First-principles data

Task: estimate the PBE result for the monoclinic zirconium dioxide(001) surface (film 10.6 angstroms in thickness).
Answer: IP 7.1 eV

Q: What does PBE give for neutral antisite Ni on the Pt sublattice in Ni2Pt [No. 164] (supercell of 27 atoms)?
A: The mean outward relaxation of the nearest neighbours around the defect is -0.030 Å and the maximum atomic displacement in the host lattice is 0.034 Å.

Q: What does PET-MAD-S 1.6 (machine-learned potential) give for zinc blende cadmium telluride [No. 216]?
A: The incompressibility is 37 GPa.
Experiment gives CdTe (F-43m) a bulk modulus of 42.4 GPa.

Q: What does PBEsol give for Mg5ZnCdSe7 [Imm2]?
A: The mean atomic volume is 20 Å^3/atom.

Task: estimate the PBE result for InScGeSiO7 [No. 1] (remark: doubtful: it includes the strain energy of another functional's geometry).
Answer: ΔE_mix vs. Cm In2GeSiO7 and Cm Sc2GeSiO7 1.532 meV atom⁻¹

Q: What does PBEsol give for the ZnCoOS(11-20) surface [No. 156] (film 3.4 angstroms in thickness)?
A: The electron affinity χ is 4.9 eV.

Q: What does PBEsol give for the AlCuAg(100) surface [No. 12] (film 6.6 angstroms in thickness)?
A: The mean nearest-neighbor separation is 2.693 Å, the vertical distance between the film's topmost and bottommost nuclei is 4.618 Å and the shortest nearest-neighbor distance is 2.690 Å.

Q: What does HSE06 give for the (100) surface of low cristobalite (silicon dioxide) (film 10.1 angstroms in thickness)?
A: The IP is 8.9 eV.
As measured, SiO2 (amorphous) has an ionisation energy of 9.4 eV.